## ScBiMn2O6 [R3]
DFT (PBEsol) results
average volume per atom: 11.4 Å³/atom

## tantalum pentoxide [Pmm2], -3% biaxial strain in the (001) plane
r2SCAN meta-GGA results
average volume per atom: 12.0 Å³/atom
experiment: unstrained Ta2O5 (Pmmm): volume 12.73 Å³/atom (diffraction)

## alpha-PbO2-type titanium dioxide, -1% uniaxial strain along [001]
MACE-MPA-0 (machine-learned potential) results
average volume per atom: 10.5 Å³/atom
experiment: unstrained TiO2 (P42/mnm): volume 10.40 Å³/atom (diffraction)

## Y3Pd4 [R-3], at 1 GPa
DFT (PBE) results
average volume per atom: 20.7 Å³/atom

## half-Heusler ScNiBi [F-43m]
DFT-LDA results
average volume per atom: 19.0 Å³/atom

## TaMo3S8 [P-6m2], +3% uniaxial strain along [0001]
r²SCAN+D3(BJ) results
average volume per atom: 18.8 Å³/atom

## TlBPAs [R3m], -1% biaxial strain in the (11-20) plane
DFT (PBEsol) results
average volume per atom: 19.5 Å³/atom

## LiBaGaP2 [I-4m2], +2% uniaxial strain along [001]
PBE+D3 results
average volume per atom: 21.3 Å³/atom

## HfSSe [R3m], -1.2% uniaxial strain along [1-100]
PET-OMat-S+D3(BJ) (machine-learned potential) results
average volume per atom: 22.5 Å³/atom

## Nb2S5 [I4/mmm], at 2 GPa
r2SCAN meta-GGA results
average volume per atom: 33.0 Å³/atom

## In3AsSb2 [Imm2]
DFT (PBEsol) results
average volume per atom: 32.1 Å³/atom

## Hf2CP [R-3m]
DFT-LDA results
average volume per atom: 14.5 Å³/atom

## PbSnSSe [R3m], -1.6% biaxial strain in the (0001) plane
DFT-LDA results
average volume per atom: 25.3 Å³/atom

## GaY5N6 [P-6m2]
DFT (PBEsol) results
average volume per atom: 16.0 Å³/atom

## Sc2TaVO8 [I-4], -2% biaxial strain in the (001) plane
MACE-MPA-0 (machine-learned potential) results
average volume per atom: 10.9 Å³/atom

## ordered Sn0.2Ge0.4Si0.4 [R3m], at 1 GPa
rev-vdW-DF2 results
average volume per atom: 24.5 Å³/atom

## TiPbS2Se2 [P3m1], +1.5% biaxial strain in the (0001) plane
rev-vdW-DF2 results
average volume per atom: 23.5 Å³/atom

## α-lithium aluminate, -1.2% biaxial strain in the (0001) plane
DFT (PBEsol) results
average volume per atom: 7.9 Å³/atom
experiment: unstrained LiAlO2 (P41212): volume 10.43 Å³/atom (345 K, diffraction)

## Mg2PBr [P3m1], -1.2% biaxial strain in the (0001) plane
DFT (PBE) results
average volume per atom: 23.0 Å³/atom

## K2RbBiI6 [Fm-3m]
PET-MAD-S 1.6 (machine-learned potential) results
average volume per atom: 53.7 Å³/atom

## Ca2LaCP [P4mm], at 6 GPa
DFT (PBEsol) results
average volume per atom: 21.2 Å³/atom

## Sr2BiTaO6 [I4/m]
SevenNet-l3i5 (machine-learned potential) results
average volume per atom: 15.2 Å³/atom

## Rh [Fm-3m]
PW91 results
average volume per atom: 14.1 Å³/atom
experiment: volume 13.75 Å³/atom (diffraction)

## Ca3InCoO6 [R-3c]
PBE+U results
average volume per atom: 12.2 Å³/atom

## RbCdF3 [Pm-3m]
WC results
average volume per atom: 17.2 Å³/atom

## Hf4PtSi3 [Pm], +4.5% biaxial strain in the (001) plane
DFT (PBE) results
average volume per atom: 18.7 Å³/atom

## double perovskite barium iron molybdate [Fm-3m]
PET-OMat-S (machine-learned potential) results
average volume per atom: 13.9 Å³/atom
experiment: volume 13.13 Å³/atom (diffraction)

## Ru2NbCN2 [Pm]
rVV10 results
average volume per atom: 11.4 Å³/atom

## Sr2ScS3F [I4mm], at 3 GPa
DFT (PBE) results
average volume per atom: 23.4 Å³/atom

## Ta4WTiC6 [C2/m], +2.4% biaxial strain in the (100) plane
DFT (PBE) results
average volume per atom: 11.3 Å³/atom

## GeSiO4 [F-43m]
SevenNet-0+D3(BJ) (machine-learned potential) results
average volume per atom: 19.0 Å³/atom

## WMoSSe3 [Pmn2_1], -1% biaxial strain in the (010) plane
PBE+D3(BJ) results
average volume per atom: 18.9 Å³/atom